Within optB88-vdW, Cd1 P1 Sb1 (C2, no. 5) is found to have a calculated band gap of 0.18 eV.
Within HSE06, CsRbLi2Br4 (Amm2) is found to have a calculated band gap of 5.55 eV.
When P1 S3 Zn1 (C2/m) is measured, the band gap is 3.4 eV. P1 S3 Zn1 (C2/m, no. 12) was studied in sX-LDA, where its calculated band gap equals 2.91 eV.
Cd1 Ir1 Zn2 (I-4m2, no. 119) was studied in GGA-PBEsol, where its calculated band gap equals 0.00 eV.
Within PBEsol+SOC, TaVNi6 (Cmmm) is found to have a calculated band gap of 0.00 eV.
In the lab, unstrained Hg1 Se1 (F-43m) shows a band gap of 0.0 eV (zero-gap material). Hg1 Se1 (P42/mnm, no. 136) (on the lattice of HgS) was studied in mBJ, where its calculated band gap equals 0.30 eV.
Experiment gives unstrained YInO3 (P63cm) a band gap of 3.8 eV (powder, diffuse reflectance edge). YInO3 (Pnma) (+1.6% biaxial strain in the (010) plane, other dimensions held) was studied in HSE06, where its calculated band gap equals 4.04 eV.
Within HSE06, N2 Si1 Zn1 (R3m, no. 160) (at 10 GPa) is found to have a calculated band gap of 2.18 eV.
As2 Ga5 N3 (R3m, no. 160) (at 5 GPa) was studied in HISS, where its calculated band gap equals 0.00 eV.
Within HSE06, Si1 Ti1 V1 (P4/nmm, no. 129) (on the lattice of ZrTiSi) is found to have a calculated band gap of 0.00 eV.
Ag2 Pt1 (I4/mmm, no. 139) was studied in rMS-RPBEl, where its calculated band gap equals 0.00 eV.
CaAgSeI (R-3m) (on the lattice of CaAgTeI) was studied in SCAN, where its calculated band gap equals 1.77 eV.